Calculated properties

We ran GGA-PBE on Al₂NP (P3m1) (-2% (11-20) biaxial strain) (remark: without LO-TO splitting) and found that its top zone-centre optical mode is 658 cm-1.
When B2 RuAl is calculated with r²SCAN (remark: without LO-TO splitting), the top zone-centre optical mode is 325 cm-1.
We ran LDA on CdZn₃SSe₃ (R3m) (remark: without LO-TO splitting) and found that its top zone-centre optical mode is 292 cm-1.
When LuYO3 (P3m1) is calculated with GGA-PBEsol (remark: without LO-TO splitting), the top zone-centre optical mode is 524 cm-1.
When a two-dimensional crystal of WSeTe (+2.4% equibiaxial in-plane strain) is calculated with rev-vdW-DF2 (remark: without LO-TO splitting), the top zone-centre optical mode is 266 cm-1.
When GeSn₂N₄ (I-42d) (under 8 GPa) is calculated with r2SCAN+rVV10 (remark: without LO-TO splitting), the top zone-centre optical mode is 798 cm-1.
When PtCu (P4/mmm) (at 6 GPa) is calculated with GGA-PBEsol (remark: without LO-TO splitting), the top zone-centre optical mode is 254 cm-1.
When NaAuTe (P6₃/mmc) (uniaxial strain ε = +1% along [0001]) is calculated with vdW-DF (remark: without LO-TO splitting), the top zone-centre optical mode is 163 cm-1.
Measurements on unstrained CuCl (F-43m) find a highest zone-centre phonon of 166 cm⁻¹ (4.2 K, inelastic neutron scattering). When wurtzite CuCl (P6₃mc) (+1.5% (0001) biaxial strain) is calculated with GFN1-xTB (tight binding) (remark: without LO-TO splitting), the top zone-centre optical mode is 251 cm-1.
When SrH2 (Fm-3m) is calculated with GGA-PBEsol (remark: without LO-TO splitting), the top zone-centre optical mode is 859 cm-1.
We ran AM05 on L12 TiPt3 (Pm-3m) (-2.4% biaxial strain in the (001) plane) (remark: doubtful: the differences between the cells may be largely numerical noise or rounding; without LO-TO splitting) and found that its top zone-centre optical mode is 214 cm-1.
Experiment gives NiSi (Pnma) a highest zone-centre phonon of 398 cm⁻¹ (film, Raman scattering at room temperature). We ran MACE-MPA-0 (machine-learned potential) on NiSi (Pmmn) (at 8 GPa) (remark: doubtful: it relaxed to a cell whose proportions differ from the given one's by over 8%; without LO-TO splitting) and found that its top zone-centre optical mode is 368 cm-1.